First-principles data

At the HSE06+D3 level, monoclinic CDP (P2$_1$/m) shows a theoretical energy gap of 7.2 eV. At the PBE0 level, trirutile-type nickel tantalate shows a theoretical energy gap of 5.2 eV. According to HISS, rock-salt praseodymium arsenide (based on the r²SCAN-rVV10 crystal structure) (remark: 4f levels left out) has a theoretical energy gap of 0.0 eV. According to r²SCAN0, K$_2$Si$_2$O$_5$ (potassium disilicate) (Cc) has a theoretical energy gap of 7.3 eV. At the r²SCAN0 level, AgBiP$_2$S$_6$ (P$\bar{1}$) shows a theoretical energy gap of 2.9 eV. When AgBiP2S6 (P-1) is measured, the band gap is 1.7 eV (powder, 295 K, diffuse reflectance). According to DD-RSH-CAM with spin-orbit coupling, yellow-phase caesium lead iodide (based on the r²SCAN-rVV10 crystal structure) has a theoretical energy gap of 3.2 eV. At the HISS level, TlAgSe$_2$ (P$\bar{3}$1m) (based on the r²SCAN-rVV10 crystal structure) shows a theoretical energy gap of 0.0 eV. As measured, TlAgSe2 (phase not stated) has a band gap of 0.72 eV. At the G₀W₀@HSE06 level, Pb$_7$O$_4$(BO$_3$)Br$_3$ (C2/c) (r²SCAN-relaxed geometry) shows a theoretical energy gap of 3.6 eV. At the HSE06 with spin-orbit coupling level, Na3VB6O13 (P212121) (on the r2SCAN structure) shows a theoretical energy gap of 5.2 eV. At the HSE06 with spin-orbit coupling level, Zn3As2 (P42/nmc) (on the r2SCAN structure) shows a theoretical energy gap of 0.5 eV. Experimentally, Zn3As2 (tetragonal) has a band gap of 0.93 eV (300 K). At the revPBE level, double perovskite lanthanum magnesium titanate shows a theoretical energy gap of 3.2 eV. According to RPBE, YAB (yttrium aluminum borate) has a theoretical energy gap of 5.4 eV. Experimentally, it has an optical gap of 7.5 eV (ultraviolet transmission cutoff).